Within optB86b-vdW, RbOH (Cmcm) (+4.5% shear strain between [010] and [001]) is found to have a calculated smallest valence-to-conduction band gap at the same k-point of 3.260 eV. trigonal AlGa2P2As (P3m1) was studied in GW (G0W0@LDA), where its calculated smallest valence-to-conduction band gap at the same k-point equals 2.096 eV. Within r2SCAN+D3(BJ), cubic Ba2AlTaO6 (barium aluminum tantalate) (Fm-3m) (initial structure: C2/m) is found to have a calculated smallest valence-to-conduction band gap at the same k-point of 4.151 eV. trigonal AlGa5In2N8 (P3m1) (under biaxial strain of +1.6% in the (0001) plane) was studied in RPBE, where its calculated smallest valence-to-conduction band gap at the same k-point equals 0.726 eV. tetragonal Ba2TiO4 (barium orthotitanate) (I4/mmm) (using the Ba2HfO4 cell parameters) was studied in optB88-vdW, where its calculated smallest valence-to-conduction band gap at the same k-point equals 1.889 eV. trigonal SnO2 (tin dioxide) (P3221) was studied in HSEsol, where its calculated smallest valence-to-conduction band gap at the same k-point equals 3.255 eV. In experiments on SnO2 (rutile, P42/mnm), the band gap is 3.7 eV. Within PBE0@PBE, orthorhombic AgAuCsCl3 (Ama2) (under biaxial strain of +3.6% in the (001) plane) is found to have a calculated smallest valence-to-conduction band gap at the same k-point of 4.294 eV. monoclinic ZrGeSi2O8 (C2/m) was studied in DFT-LDA, where its calculated smallest valence-to-conduction band gap at the same k-point equals 2.881 eV. Within GW (G0W0@PBE), In3GaSe2S2 (P3m1) is found to have a calculated smallest valence-to-conduction band gap at the same k-point of 1.275 eV. orthorhombic SnMgO2 (Imma) was studied in HSE06@PBE, where its calculated smallest valence-to-conduction band gap at the same k-point equals 2.485 eV. Within hybrid DFT (HSE06), GaHfP2F (P-6m2) is found to have a calculated smallest valence-to-conduction band gap at the same k-point of 0.433 eV. Within LAK, monoclinic Ga2In4P3Sb3 (Cm) (under biaxial strain of +0.8% in the (001) plane) (remark: doubtful: the gap is so narrow that the bands may be crossed or inverted) is found to have a calculated smallest valence-to-conduction band gap at the same k-point of 0.136 eV. Within DFT (PBE), HfZrSn2Se8 (C2) is found to have a calculated smallest valence-to-conduction band gap at the same k-point of 0.897 eV. Within HSE06@PBE, zinc-blende gallium antimonide (uniaxial strain ε = -0.8% along [001]) is found to have a calculated smallest valence-to-conduction band gap at the same k-point of 0.944 eV. When unstrained GaSb (F-43m) is measured, the band gap is 0.8 eV (80 K, optical absorption edge). InGa3Al2N6 (P3m1) was studied in HSE06@PBE, where its calculated smallest valence-to-conduction band gap at the same k-point equals 2.191 eV. Within GW (G0W0@PBE), rutile TiO2 (P42/mnm) is found to have a calculated smallest valence-to-conduction band gap at the same k-point of 3.268 eV. As measured, it has a smallest direct gap of 3.2 eV (rutile).